hybrid DFT (HSE06) predicts that a two-dimensional crystal of hexagonal ordered InTe0.5Se0.5 in #186 (layer count 2) (remark: doubtful) has an EA of 4.0 eV.
DFT (LDA) gives the (010) surface of Si2N2O in Cmc21 (11.1 Å film) (remark: doubtful: it includes the strain energy of another functional's geometry) a surface energy σ of 2.4 J m⁻².
DFT (r2SCAN) gives a hexagonal Si3As3N(0001) slab in #176 (film thickness 3.8 Å) a mean NN distance of 2.057 Å, a slab thickness d between the centres of the outermost atoms of 2.746 Å and a minimum interatomic distance of 1.779 Å.
Stillinger-Weber (force field) gives monoclinic ordered Cd0.75Hg0.25S0.25Te0.5Se0.25 in #8 a transverse elastic wave velocity in the polycrystal of 1.908 km s⁻¹ and an elastic-constant Debye temperature T_D of 204.2 K.
hybrid DFT (HSE06) gives a two-dimensional crystal of β-indium monoselenide (1 ML) a calculated minimum direct band gap of 2.461 eV. When bulk InSe (P63/mmc) is measured, the band gap is 1.34 eV (single crystal, 17 K, optical absorption edge).
CHGNet 0.3.0 (machine-learned potential) predicts that the (110) surface of zinc-blende AlP in F-43m (9.7 Å film) has a surface energy σ of 0.5 J m⁻².
r2SCAN+D3(BJ) predicts that an I substitutional on Se (I_Se) (site 4 of 4) in trigonal Hf2ZrSe4Te2 in #156 (on 1 of 16 sublattice sites) has a density of states within about 0.4 eV of the Fermi energy of 0.272 states/eV per atom.
DFT-PBEsol gives a Ge substitutional on Ga (Ge_Ga) (site 2 of 3) in trigonal ordered Ga0.5Al0.5N in #156 (with 11.1% germanium) a cell parameter a of 3.153 Å, a lattice parameter c of 15.36 Å, a mean distance between the dopant and its 4 nearest neighbours of 1.910 Å and a relative change in mean atomic volume of 0.921 %.
DFT-PBEsol gives the neutral Ge vacancy (V_Ge) (site 7 of 7) in trigonal Ge7C in #156 (germanium-rich, 32 atoms/cell) a defect formation enthalpy ΔH_f of 2.2 eV.
SevenNet-0 (machine-learned potential) predicts that monoclinic SnGeSi4O12 in #5 (remark: doubtful: the cell and its end members may not have kept one structure) has a mixing enthalpy with respect to C2 GeSi2O6 and C2 SnSi2O6 of 2.226 meV per atom.
PBE+D3(BJ) gives neutral antisite Ga on the S sublattice (Ga_S) in β-gallium(II) sulfide in #194 (biaxial ε_∥ = +0.8% on (0001), 32 atoms/cell) a mean radial displacement of the defect's first coordination shell (positive outward) of -0.030 Å and a maximum host-atom displacement of 0.048 Å.
DFT (LDA) gives hexagonal Ti3Co3GeSi2 in #189 a density of states within about 0.4 eV of the Fermi energy of 0.748 states/eV per atom.
DFT-PBEsol gives rhombohedral SrCa3Al6O13 in #160 a volumetric mass density of 2.760 g/cm3, a mean NN distance of 1.875 Å, a cell parameter a of 12.47 Å, a lattice parameter c of 7.739 Å, an average bond length from Ca to its 4 closest atoms of 2.275 Å and an average bond length from Sr to its 4 closest atoms of 2.397 Å.
PBE+D3(BJ) gives a two-dimensional crystal of monoclinic Mo2VS4Se2 in #8 (1 ML) a cleaving energy of 0.6 J m⁻².
DFT (r2SCAN) gives a B1 zirconium nitride(001) slab (film thickness 9.1 Å) a density of states within about 0.2 eV of the Fermi energy of 0.437 states/eV per atom.
PBE+D3 predicts that a two-dimensional crystal of orthorhombic tin monoxide in #31 (1 ML) has a cleaving energy of 0.4 J m⁻².
revTPSS gives rhombohedral In2AlBO6 in #155 a heat of formation of -2.0 eV atom⁻¹.
SevenNet-l3i5 (machine-learned potential) predicts that monoclinic NiCu6 in #12 has a volume of 12 Å³ per atom.
DFT (LDA) predicts that P substituting for Se in a sheet of HfSe2 (12.5% P) has a workfunction of 5.8 eV.
DFT-PBE gives monoclinic NiFe in #12 a cell parameter a of 4.359 Å, a b-axis lattice constant of 2.515 Å, a lattice parameter c of 4.382 Å, a volumetric mass density of 8.393 g/cm3, a mean NN distance of 2.515 Å and an average bond length from Ni to its 12 closest atoms of 2.521 Å. As measured, NiFe (tetrataenite, P4/mmm) has a density of 8.28 g/cm³.
spline MEAM (force field) gives the (311) surface of Mo in Im-3m (3.8 Å film) a surface energy σ of 3.1 J m⁻². Measurements on Mo (bcc, Im-3m) find a mean surface energy of 2.2 J/m².
HSE06@PBE predicts that a gallium phosphide(110) slab (film thickness 3.9 Å) has a calculated minimum direct band gap of 2.881 eV. Experimentally, bulk GaP (F-43m) has a smallest direct gap of 2.8 eV.
DFT-PBEsol gives a slab model of the (111) surface of platinum (~14 Å thick, outermost Pt replaced by Ru) a workfunction of 5.4 eV.
DFT-PBE predicts that a slab model of the (001) surface of cobalt (~12 Å thick, outermost Co replaced by Fe) has a density of states within about 0.2 eV of the Fermi energy of 1.212 states/eV per atom, a spin polarisation near the Fermi level of -70.38 % and a largest atomic spin magnetic moment of 2.758 Bohr magnetons.
DFT (LDA) gives Ge3C in P3m1 a density of states within about 0.4 eV of the Fermi energy of 0.210 states/eV per atom.
DFT (LDA) predicts that a tetragonal zirconia(100) slab in #137 (film thickness 5.4 Å) has an EA of 2.5 eV. In experiments on ZrO2 (phase not stated), the electron affinity is 2.5 eV.
DFT-PBEsol predicts that tetragonal MnCo3 in #123 has a lowest optical-branch frequency at the BZ center (negative for an imaginary mode) of 211.9 1/cm.
DFT (r2SCAN) gives a neutral O vacancy (next to 4 Y) in Y2Ru2O7 in Fd-3m (44-atom cell) (remark: doubtful) a M_tot per cell of 14 Bohr magnetons and a largest atomic spin magnetic moment of 1.152 Bohr magnetons.
r2SCAN+rVV10 predicts that the neutral Te vacancy (V_Te) (next to 3 Hf) in trigonal ordered Hf0.5Ti0.5Te2 in #164 (24-atom simulation cell) has a density of states within about 0.4 eV of the Fermi energy of 0.433 states/eV per atom.
PET-OMAD-S (machine-learned potential) gives monoclinic ordered In0.5Ga0.1Al0.4As0.2Sb0.8 in #5 a bulk modulus B_0 of 47 GPa.
DFT (r2SCAN) predicts that tetragonal Zn2CdSb2P4 in #111 has a volume of 24 Å³ per atom.
DFT-PBEsol gives a F substitutional on C (F_C) (site 1 of 2) in monoclinic HfZr4C2N3 in #8 (on 1 of 6 sublattice sites) a cell parameter a of 5.639 Å, a b-axis lattice constant of 3.259 Å, a lattice parameter c of 13.37 Å, a mean distance between the dopant and its 6 nearest neighbours of 2.470 Å and a relative change in mean atomic volume of 0.542 %.